## Zr<sub>3</sub>GeO<sub>8</sub> (P4/mmm)
LDA results
volume: 10 Å³ per atom
expt.: Zr3GeO8 (I-42m): volume = 10.91 Å³/atom (diffraction)

## SnGe (P2/c)
PBE results
volume: 24 Å³ per atom

## WMo (Cmme), (010) plane strained biaxially by -2%
EAM (force field) results
volume: 15 Å³ per atom

## CaF2-type nickel disilicide, (001) plane strained biaxially by +1%
PBEsol results
volume: 13 Å³ per atom
expt.: unstrained NiSi2 (Fm-3m): volume = 13.17 Å³/atom (diffraction)

## Ga<sub>3</sub>AlSb<sub>4</sub> (Amm2), at 1.5 GPa
PBEsol results
volume: 28 Å³ per atom

## TaO2F (P42/mmc), at 4.5 GPa
WC results
volume: 15 Å³ per atom

## Pd<sub>2</sub>SiO<sub>4</sub> (Fd-3m)
PBEsol results
volume: 11 Å³ per atom

## Ti<sub>3</sub>IrSi<sub>4</sub> (Pm)
PET-OMat-S (machine-learned potential) results
volume: 15 Å³ per atom